Br2 Cd1 Cl2 Rb2 (space group I4/mmm, #139) / WC (remark: without LO-TO splitting) / top optical phonon: 241 cm⁻¹
Cd2 Cu1 Ga1 Se4 (space group I-4, #82), (110)-plane biaxial strain: -2.4% / SevenNet-l3i5 (machine-learned potential) (remark: without LO-TO splitting) / top optical phonon: 229 cm⁻¹
monoclinic Sc2O3, +1.5% axial strain along [001] at fixed cross-section / r²SCAN (remark: without LO-TO splitting) / top optical phonon: 670 cm⁻¹ [lab value: unstrained Sc2O3 (Ia-3): highest zone-centre phonon = 669 cm⁻¹ (powder, Raman)]
As1 Br5 K2 (space group C2, #5), lattice parameters set to K2SbBr5 values / r²SCAN (remark: without LO-TO splitting) / top optical phonon: 242 cm⁻¹